In the lab, GaAs (F-43m) shows an electron mass of 0.067 m_e (zinc blende, 0 K). PBE+D3 predicts that ZB gallium monoarsenide has a CBM effective mass of 0.02 m₀.
In experiments on unstrained Cs2AgSbCl6 (Fm-3m), the volume is 30.32 Å³/atom (213 K, diffraction). PET-OMAD-S+D3(BJ) (machine-learned potential) predicts that elpasolite caesium silver antimony chloride (-1% (110) biaxial strain) has a V/N of 28.2 Å^3/atom.
SevenNet-0 (machine-learned potential) predicts that Ag₁₁CuSn₄ (Pm) (remark: without LO-TO splitting) has a highest-frequency Γ mode without LO–TO splitting of 140 1/cm.
HSE03 gives an atomically thin sheet of Sn₃Se₅S a calculated minimum direct band gap of 1.687 eV.
PBEsol gives MnFeCu₃Ni₃ (P4̄m2) (fixed MnFePd₃Ni₃ cell) a DOS near EF (about ±0.2 eV) of 0.954 states/eV per atom, a spin polarisation in the vicinity of the Fermi level of -64.25 % and a maximum spin magnetic moment on a single atom of 3.642 μB.
PBE+D3(BJ) predicts that Ir₃Ni₂Ge₂Si₃ (Cmmm) (fixed Co₃Ni₂Ge₂Si₃ cell) has a calculated bandgap energy of 0.00 eV.
HSE06@PBE gives a sheet of PdS2 an ionisation energy of 6.26 eV.
PBE gives Y₆InGaN₈ (C2/m) a heat of formation of -1.22 eV per atom.
PET-MAD-S 1.6 (machine-learned potential) gives K₅Cl₄I (P4/mmm) a lowest Γ-point phonon frequency excluding acoustic modes (imaginary reported as negative) of -48.68 1/cm.
In the lab, unstrained SiO2 (quartz, P3121) shows a band gap of 9.0 eV (approximate). PBE gives α-quartz silicon(IV) oxide (-0.8% (0001) biaxial strain) a calculated bandgap energy of 5.71 eV.
PET-MAD-S 1.6 (machine-learned potential) predicts that PbCaSn₂O₆ (P4/mmm) (external pressure of 16 GPa) has a V/N of 12.2 Å^3/atom.
PBEsol predicts that Hf₂Si₄CGe₅ (P3m1) has a heat of formation of 0.31 eV per atom.
HSE06@PBE predicts that cubic perovskite CsCaF3 (Pm-3m) (+2% biaxial strain in the (001) plane) has a calculated bandgap energy of 8.82 eV.
LDA gives In₂PSb (P4̄m2) (remark: without LO-TO splitting) a highest-frequency Γ mode without LO–TO splitting of 290 1/cm.
When Si0.5Ge0.5 (alloy, amorphous) is measured, the optical gap is 1.43 eV (film, hydrogenated a-Si,Ge:H, about 50 at.% Ge, magnetron sputtered, Tauc plot). vdW-DF gives wurtzite SiGe a calculated bandgap energy of 0.43 eV.
revPBE+D3 predicts that elemental sulfur (S) (P3₂21) (external pressure of 4.5 GPa) has a hole effective mass (harmonic mean over directions) of 0.412 m₀.
LDA gives VSn₃S₈ (P2/m) (-1.5% strain applied along the [100] axis) a DOS near EF (about ±0.4 eV) of 0.342 states/eV per atom, a spin polarisation in the vicinity of the Fermi level of 39.11 % and a maximum spin magnetic moment on a single atom of 0.688 μB.
PET-MAD-S 1.6 (machine-learned potential) predicts that rock-salt beryllium telluride has an E − EZB of 546.4 meV/atom.
HSE03 predicts that Pb2NbTiO6 (P4/mmm) (+3% uniaxial strain along [110]) has a calculated bandgap energy of 0.00 eV.
TPSS gives NbMo (Cmmm) (+1.5% (100) biaxial strain) a DOS near EF (about ±0.2 eV) of 0.680 states/eV per atom and a ⟨vF⟩ of 7.095 10⁵ m/s.
Experimentally, unstrained CdAl2S4 (tetragonal, I-4) has a band gap of 4.2 eV (approximate). HSE06@PBE predicts that cadmium aluminum sulfide (CdAl₂S₄) (Fd3̄m) (fixed CdAl₂Se₄ cell) has a calculated minimum direct band gap of 2.336 eV.
LDA gives ZrTiSi₄ (Amm2) a DOS near EF (about ±0.2 eV) of 0.228 states/eV per atom.
EAM (force field) predicts that NiCu (C2/m) (+2.4% strain applied along the [010] axis) has a strain energy per atom of 3.535 meV/atom and a tension-positive uniaxial stress of 3.869 GPa.
revTPSS gives In2SbBi (P4mm) (+2.4% biaxial strain in the (110) plane) (remark: doubtful) a DOS near EF (about ±0.2 eV) of 0.310 states/eV per atom.
PET-OMAD-S (machine-learned potential) predicts that GaAlAsBi (I2₁2₁2₁) (remark: without LO-TO splitting) has a highest-frequency Γ mode without LO–TO splitting of 333 1/cm.
PBE gives HfTi3Si4 (Pm) (+2.4% biaxial strain in the (001) plane, other dimensions held) a DOS near EF (about ±0.2 eV) of 0.322 states/eV per atom and a mean in-plane normal stress in the tension-positive convention of 7.657 GPa.
SevenNet-0 (machine-learned potential) predicts that KLiNb₂O₆ (R3) has a second-order elastic constant C11 of 94.96 GPa, a second-order elastic constant C12 of 52.60 GPa, a second-order elastic constant C13 of 25.24 GPa, a second-order elastic constant C33 of 156.6 GPa and a second-order elastic constant C44 of -92.57 GPa.
r2SCAN gives AsTaO4 (Pnna) a V/N of 13.3 Å^3/atom.
PBE+D3(BJ) predicts that TaMoSe₄ (P6̄m2) (-0.75% (0001) biaxial strain) has an a-axis length of 3.328 Å, a c of 12.69 Å, a calculated density of 8.087 g cm⁻³, an avg. NN distance rNN of 2.557 Å, a min. Ta–1NN distance of 2.577 Å and a longest Ta bond length in the first coordination shell of 2.577 Å.
Experiment gives TiO2 (anatase, I41/amd) an electron mass of 1 m_e (single crystal). optB88-vdW predicts that alpha-PbO2-type titanium(IV) oxide (remark: doubtful: the differences between the cells may be largely numerical noise or rounding) has a CBM effective mass of 2.03 m₀.
MACE-MPA-0+D3(BJ) (machine-learned potential) predicts that Cd₄SeTe₃ (Pm) has a V/N of 33.5 Å^3/atom.
SevenNet-0 (machine-learned potential) gives In3Ga2P5 (R3m) a heat of formation of -0.27 eV per atom.